First-principles data

Task: estimate the PET-OMat-S (machine-learned potential) result for the (010) surface plane of ZrCS [C2/m] (3.6 Å slab).
Answer: E$_{surf}$ 0.1 J/m2

Task: estimate the PBE result for the (100) surface plane of Rb$_2$SnO$_2$ [P2$_1$2$_1$2$_1$] (11.8 Å slab).
Answer: IP 3.0 eV

Q: What does MACE-MPA-0 (machine-learned potential) give for a neutral Ti vacancy in TiSi [Cmmm] (32-atom cell, Si-rich)?
A: The E$_{form}$ is 0.1 eV.

Task: estimate the LDA result for the (11$\bar{2}$0) surface plane of MgZnSSe [P3m1] (6.0 Å slab).
Answer: IP 6.2 eV

Q: What does PBE0@PBE give for chalcopyrite magnesium silicon arsenide [I$\bar{4}$2d]?
A: The calculated width of the largest electronic gap close to E$_F$ is 2.362 eV and the calculated ε(lowest unoccupied) − ε(highest occupied) is 2.362 eV.
Experiment gives it an optical gap of 1.83 eV (at an unstated temperature).

Task: estimate the PBE+D3(BJ) result for W$_2$Mo$_2$S$_7$Se [Pm].
Answer: volume per atom 18 Å³ per atom

Task: estimate the PBEsol result for MgCd2ZnTe3Se [P1].
Answer: volume per atom 31 Å³ per atom

Task: estimate the PBEsol result for a neutral vacant O site (site 3 of 4) in W$_2$ReO$_9$ [Cmmm] (supercell of 24 atoms) (remark: doubtful).
Answer: D(E) averaged from about 0.4 eV below to about 0.4 eV above E$_F$ 0.317 states/eV per atom

Task: estimate the LDA result for MgMn$_6$SnGe$_5$ [P$\bar{6}$m2] (remark: doubtful: it includes the strain energy of another functional's geometry).
Answer: E$_{mix}$ (ref. MgMn$_6$Sn$_6$ and MgMn$_6$Ge$_6$, both P6/mmm) 16.94 meV atom⁻¹

Task: estimate the r2SCAN result for B incorporated on the Si sublattice in alpha-quartz silicon(IV) oxide [P3$_2$21] (substitution level 1/9).
Answer: total magnetization of the cell 1 μB and largest atomic spin magnetic moment 0.215 μB

Task: estimate the r2SCAN result for HfSnSi$_2$O$_8$ [Cm] (remark: doubtful: it includes the strain energy of another functional's geometry).
Answer: E$_f$ -2.8 eV atom⁻¹

Q: What does PBEsol give for Ag$_2$TlInI$_4$ [I422]?
A: The orientationally averaged effective hole mass (harmonic average) is 0.401 m_e, the G$_{VRH}$ is 9.13 GPa, the E$_{VRH}$ is 24.26 GPa, the highest phonon frequency at q = 0 for the cell used in the calculation is 137.7 cm^-1, the E$_{mix}$ (ref. AgTlI$_2$ and AgInI$_2$, both I4/mcm) is 0.457 meV atom⁻¹ and the Voigt-Reuss-Hill Poisson ratio ν$_{VRH}$ is 0.329.